Simulation summary

- CSi2(11-20) slab [P3m1], film thickness 4.8 Å: PBEsol work function 5.15 eV
- PtPd3Ni2Si3(010) slab [Amm2], film thickness 10.6 Å: PBEsol work function 4.78 eV
- θ-TaN(11-20) slab [P-6m2], film thickness 10.2 Å: PW91 work function 4.47 eV [experimental value: TaN (phase not stated): work function 4.3 eV (film, approximate, gate metal)]
- 1T-TaSe2 [P-3m1], two-dimensional structure, thickness of 3 layers: optB88-vdW work function 4.85 eV [experimental value: TaSe2 (P63/mmc): work function 5.5 eV (film, 4 layers, in-situ ultraviolet photoemission)]
- TiN, (110)-oriented film, thickness t ≈ 9 Å: revPBE work function 2.89 eV
- β-tin-type InSb [I-4m2], (100) surface, 17.4 Å film: PBE work function 4.15 eV [experimental value: InSb (F-43m): work function 4.77 eV (300 K, photoelectric emission)]
- BaMg2, (10-10) film, about 11 Å thick, with In for the outermost Mg: LDA work function 2.72 eV
- TiNiSi4 [R-3m], (11-20) surface, 7.3 Å film: PBEsol work function 4.58 eV
- TiPt3, (111)-oriented film, thickness ~9 Å, In replacing the outermost Pt atoms: PBEsol work function 4.03 eV
- YMnSi(100) slab [P4/nmm], film thickness 5.8 Å: PBEsol work function 3.36 eV
- GaAl [R-3m], (10-10) surface, 10.1 Å film: rSCAN work function 4.23 eV
- HfMoCN(11-20) slab [P3m1], film thickness 5.9 Å: PBE work function 3.80 eV
- TiVW2N2(100) slab [Imm2], film thickness 8.4 Å: PBE work function 3.84 eV
- AgCu2Sn, (100)-oriented film, ~9 Å thick, indexed on the ordered crystal's axes, outermost Sn replaced by Al: PBE work function 4.60 eV
- ZrB2, (11-20)-oriented film, thickness ~9 Å, Hf replacing the outermost Zr atoms: PBE work function 4.26 eV
- CsCl-type RuAl(110) slab, film thickness 6.4 Å: PBEsol work function 4.81 eV
- Li2VO2F(100) slab [C2/m], film thickness 8.8 Å: HSE06 work function 3.28 eV
- CaAg(100) slab [Cmcm], film thickness 6.1 Å: PBE work function 3.26 eV
- Al, (111)-oriented film, thickness t ≈ 12 Å: r2SCAN+D4 work function 4.12 eV
- IrNiSi2 [Pmn21], (100) surface, 7.0 Å film: PBE work function 4.85 eV
- MnNiP(010) slab [Pnma], film thickness 5.2 Å: PBE work function 4.38 eV
- HfZrSe2Te2 [P2/m], two-dimensional structure, 1L: rev-vdW-DF2 work function 4.86 eV
- L10 NiPt [P4/mmm], (110) surface, 3.8 Å film: PBEsol work function 5.54 eV
- Ru(0001) slab, film thickness 8.6 Å: PBEsol+SOC work function 5.15 eV [experimental value: work function 5.52 eV (single crystal, (0001) face, photoemission)]